First-principles data

Compound	Space group	System	measured	Theory	Total magnetic moment per atom [μ_B/atom]
rutile NiF2	P42/mnm	+1.6% biaxial strain in the (001) plane	-	GGA-PBE	0.00
ErNiBi	F-43m	lattice fixed to that of ScNiBi	-	DFT-LDA	0.97
ScLuTi₂O₆	P-3m1	(10-10) in-plane biaxial strain of +2.4%, no out-of-plane cell relaxation	-	GGA-PBE	0.12
PbNdZnTaO₆	F-43m	at a pressure of 10 GPa	-	GGA-PBE	0.30
CoRh	P2₁/m	lattice fixed to that of CoFe	-	RPBE	1.20
TiVO₄	P-42₁m	[001] axis strained uniaxially by -1%	-	WC	0.16
VSnPtSe6	P3m1	-1% biaxial strain in the (0001) plane	-	r²SCAN	0.14
MnZnTe₂	Cm	-	-	PBEsol+U	0.00
Pr₂CuS₄	I4/mmm	-	-	GGA-PBEsol	0.54
MoReSSe₃	P3m1	-	-	PBE+D3(BJ)	0.03
NdVO₃	Pm-3m	at a pressure of 4.5 GPa	-	r2SCAN+rVV10	1.00
FeCoNi	P3m1	[0001] axis strained uniaxially by -1.5%	unstrained Fe0.3333Co0.3333Ni0.3333 (alloy, Fm-3m): saturation moment per atom = 1.7 μB (5 K, SQUID magnetometry)	r²SCAN	1.73
RbMnSb	P4/nmm	-	-	PBE+U	0.00
Bi₂FeNiO₆	R3	[0001] axis strained uniaxially by +2.25%	-	GGA-PBEsol	0.40
BaCuVF6	P-31c	-	-	PBE+U	0.22
CaFe₂S₄	I4₁/amd	at a pressure of 9 GPa	-	GGA-PBEsol	0.00
Ti₆Co₃Al₇	Pmm2	+2.4% shear deformation between [100] and [010]	-	GGA-PBE	0.05
Mo₃ReS₄Se₄	P-6m2	-	-	r²SCAN	0.07
NbVO₄	I-4m2	at a pressure of 5 GPa	-	GGA-PBEsol	0.30
NbVZn₄	P6₃/mmc	-	-	GGA-PBE	0.00
1T-VS₂	-	lattice fixed to that of CrS₂	-	DFT-LDA	0.24
CoTa₂	Fm-3m	lattice fixed to that of CoCu₂	-	RPBE	0.04
EuMn₆Ge₅Si	Cmcm	-	-	PBE+U	0.36
Sr₅Fe₂Cr₃O₁₄	P-3m1	-	-	PBE+U	0.17